compound; symmetry; system; functional; remark; result; measured
monoclinic Pd2InF8; C2/m, monoclinic; [010] axis strained uniaxially by +0.5%; HISS; -; volume 14.0 Å³ per atom; -
orthorhombic calcium selenogallate; Cccm, orthorhombic; -; PET-MAD-S 1.6 (machine-learned potential); -; volume 25.5 Å³ per atom; CaGa2Se4 (Fddd): volume 25.00 Å³/atom (diffraction)
trigonal Hf2TaNbN4; P3m1, trigonal; -; DFT-r2SCAN; -; density of states within about 0.2 eV of the Fermi level 0.245 states/eV per atom; -
tetragonal InAl2P2As; I-4m2, tetragonal; (110) biaxial strain, ε_∥ = -4.5%, ε_⊥ = 0; DFT-HSE06; -; calculated band gap 1.84 eV; -
B2NP; Pmc21; -; DFT-PBEsol; -; bulk modulus 235 GPa; -
trigonal Cd3HgZn2Te6; P3m1, trigonal; at 1.5 gigapascals; DFT-PBEsol; -; lowest optical phonon at the zone centre (negative if imaginary) 15.79 cm⁻¹; -
rhombohedral Ga5Al2P3Sb4; R3m, rhombohedral; -; DFT-r2SCAN; -; volume 25.1 Å³ per atom; -
orthorhombic ordered Ge0.3Si0.7; Imm2, orthorhombic; -; PET-MAD-S 1.6 (machine-learned potential); without LO-TO splitting; top optical phonon 498 cm⁻¹; Ge0.3Si0.7 (alloy, Fd-3m): highest zone-centre phonon 499 cm⁻¹ (film, Raman)
orthorhombic HfZrNi4B4; Cmmm, orthorhombic; -; DFT-PBEsol; -; lowest optical phonon at the zone centre (negative if imaginary) 147.1 cm⁻¹; -
rhombohedral Hg4SnSe3Te2; R3m, rhombohedral; -; PET-OMAD-S (machine-learned potential); without LO-TO splitting; top optical phonon 142 cm⁻¹; -
Cu3TaS3Te; R3m; +2.25% shear strain between [0001] and [1-100]; PET-MAD-S 1.6 (machine-learned potential); -; "energy relative to the unstrained cell 1.067 meV/atom; shear stress 0.700 GPa"; -
orthorhombic V2Nb2CN3; Amm2, orthorhombic; -; DFT-HSE06; doubtful: it includes the strain energy of another functional's geometry; energy of formation -0.96 eV per atom; -
Rb2PdF6; P-3m1; -; DFT-HSE06; without LO-TO splitting; top optical phonon 592 cm⁻¹; -
rhombohedral CoIr3Sb4Te4; R3, rhombohedral; -; BLYP+U; -; volume 24.1 Å³ per atom; -
orthorhombic SnSi5C6; Pmm2, orthorhombic; -; DD-PBE0; -; calculated smallest direct gap 1.795 eV; -
rock-salt zinc monoxide; Fm-3m, cubic; [001] axis strained uniaxially by +0.75%; DFT-r2SCAN; -; volume 9.8 Å³ per atom; unstrained ZnO (P63mc): volume 11.80 Å³/atom (diffraction)